formula; symmetry; system; functional; volume [Å^3/atom]; measured
Na2Ni2B2O7; No. 9; -; PBE+U; 12.3; -
Zr3CN2; No. 71; -; DFT-PBEsol; 12.1; -
CoNi3Si4; Pm; -; GFN1-xTB (tight binding); 13.3; -
ordered Ge0.5Si0.5S2; No. 82; +2.4% uniaxial strain along [110]; DFT-PBE; 24.7; -
Pb3SnSTe3; No. 123; +1% biaxial strain in the (001) plane; SevenNet-l3i5 (machine-learned potential); 33.4; -
CaCH2O3Cl; C2/m; -2% biaxial strain in the (001) plane; SevenNet-l3i5 (machine-learned potential); 12.1; unstrained CaCH2O3Cl (C2/m): volume 11.88 Å³/atom (diffraction)
ordered Sn0.25Ge0.75Te; No. 65; -; DFT-PBE; 28.4; -
Co2Cu3; No. 166; -1.5% biaxial strain in the (0001) plane; MACE-MPA-0 (machine-learned potential); 11.3; -